{"formula": "LiCa10La", "sg": "P4/mmm", "xc": "r²SCAN", "formation energy per atom [eV per atom]": 0.0}
{"formula": "BaZnSn", "sg": "P63/mmc", "xc": "GGA-PBE", "formation energy per atom [eV per atom]": -0.5}
{"formula": "SrRhP", "sg": "P63/mmc", "xc": "GGA-PBEsol", "formation energy per atom [eV per atom]": -0.9}
{"formula": "Ge4TeSe3", "sg": "R-3m", "xc": "r2SCAN+rVV10", "formation energy per atom [eV per atom]": -0.2}
{"formula": "Zn3PBr3", "sg": "Pm", "xc": "r2SCAN+rVV10", "formation energy per atom [eV per atom]": -0.8}
{"formula": "SnS", "sg": "P4/nmm", "measured": "SnS (Pnma): formation enthalpy -100 kJ/mol (298 K)", "xc": "GGA-PBE", "formation energy per atom [eV per atom]": -0.3}
{"formula": "K2PdI2Br4", "sg": "Imm2", "xc": "r²SCAN", "formation energy per atom [eV per atom]": -1.0}
{"formula": "LiSi", "sg": "I41/a", "measured": "formation enthalpy -36.61 kJ/mol (powder, 298 K)", "xc": "GGA-PBE", "formation energy per atom [eV per atom]": -0.2}